Calculated properties

Crystal; Symmetry; Case; expt.; Theory; Result
tetragonal Ag3Mg2F7; I4/mmm; -; -; r²SCAN; net moment 0.00 μB per atom
orthorhombic Ga2TiO5; Cmcm; -; -; HSE06; theoretical least direct gap 4.72 eV
cubic HfOSe; P213; -; -; PBE; "density 9.12 g/cm³; cohesive energy 6.39 eV/atom"
hexagonal GdHS; P63/mmc; -; -; r²SCAN; net moment 0.00 μB per atom
rhombohedral ordered Mg0.8Zn0.2O; R-3m; -; -; r2SCANh; energy of formation -2.71 eV per atom
hexagonal HfZr2TaAl3; P-6m2; -; -; r²SCAN; volume 18.6 Å³ per atom
tetragonal BPN2F2; P-421m; -; -; optB86b-vdW; theoretical least direct gap 4.38 eV
monoclinic Y3Ni2Zn2Si4; C2/m; -; -; r²SCAN; "shear modulus 80 GPa; Young's modulus 194 GPa"
trigonal CeMgAl4C4; P-3m1; -; -; r²SCAN; net moment 0.00 μB per atom
CsPaSe3; P63/mmc; -; -; r2SCAN+rVV10; "density 5.65 g/cm³; energy above competing phases 16 meV/atom; cohesive energy 4.77 eV/atom"
monoclinic Ba3MnO4; P21; -; -; r2SCAN+rVV10; net moment 0.00 μB per atom
α-MoO3; Pnma; compare: structure; volume = 12.69 Å³/atom (diffraction), formation enthalpy = -176.5 kcal/mol (291 K); PBEsol; "volume in PBEsol 13.82 Å³ per atom; formation energy in PBEsol -1.938 eV per atom"
tetragonal LiLa2Co6; I41/amd; -; -; PBE; energy of formation 0.02 eV per atom
triclinic P2Br4; P-1; -; -; r2SCAN+D4; net moment 0.00 μB per atom
RbSc2F7; Cmmm; -; -; r²SCAN; net moment 0.00 μB per atom
tetragonal NaCuCdI4; I-4; -; -; HSE06; theoretical least direct gap 2.94 eV